Within r2SCAN meta-GGA, La₂CuN₃ (Immm) is found to have a density of states N(E) averaged over approximately EF ± 0.2 eV of 0.495 states/eV per atom and a max. atomic spin moment ms of 0.151 Bohr magnetons.
C₁₄H₂₄Si₂ (C2/m) (1.5 GPa) was studied in r²SCAN+D3(BJ), where its atomic volume equals 8.6 Å^3/atom. In the lab, C14H24Si2 (C2/m) at ambient pressure shows a volume of 10.27 Å³/atom (173 K, diffraction).
ZrIr3Ge2Si2 (Pm) was studied in r²SCAN+rVV10, where its heat of formation equals -0.44 eV atom⁻¹.
MnWP₂ (P6₃/mmc) was studied in r2SCAN meta-GGA (remark: doubtful), where its elastic constant C33 equals 299.6 GPa, its elastic constant C44 equals 176.8 GPa, its VRH Poisson's ratio equals 0.196, its longitudinal sound speed in the polycrystalline material equals 5.914 km s⁻¹, its polycrystalline transverse sound velocity equals 3.636 km s⁻¹ and its Debye temperature from elastic constants equals 497.5 K.
ordered Zn₀.₅Hg₀.₅Se₀.₇₅S₀.₂₅ (Pm) was studied in SevenNet-0 (machine-learned potential), where its lowest optical phonon frequency at Γ (imaginary shown as negative) equals 23.79 cm^-1.
Within AM05, GaBi (gallium bismuthide) (I4/m) is found to have a density of states N(E) averaged over approximately EF ± 0.2 eV of 0.487 states/eV per atom.
Within PET-OMat-S (machine-learned potential), NiPdHg₂ (P4/mmm) (remark: without LO-TO splitting) is found to have a maximum zone-center phonon frequency (no LO-TO splitting) of 165 cm^-1.
Ca₂IrNi₃P₄ (P4̄m2) (16 GPa) was studied in PBEsol+DMFT, where its maximum PM-phase persistent d-shell moment equals 0.120 Bohr magnetons, its largest instantaneous d-electron local moment equals 0.980 Bohr magnetons and its quasiparticle mass renormalisation equals 1.128.
Within HSE06 hybrid DFT, ordered Sn₀.₁₂₅Ge₀.₈₇₅ (P4̄m2) is found to have a calculated electronic band gap of 0.32 eV. In the lab, Sn0.125Ge0.875 (alloy, Fd-3m) shows a band gap of 0.46 eV (film, 295 K, photoluminescence peak).
TiRu₄In (F4̄3m) was studied in MS-B86bl, where its atomic volume equals 15.6 Å^3/atom.
TaTiCo₂ (Pmmm) (Pmmm atomic arrangement) was studied in r2SCAN meta-GGA, where its lattice parameter a equals 3.038 Å, its b equals 4.297 Å, its c equals 12.83 Å, its calculated density equals 10.31 g/cm^3 and its average nearest-neighbor distance equals 2.605 Å.
Na3CrBr6 (P-31c) was studied in DFT (PBEsol), where its atomic volume equals 28.3 Å^3/atom.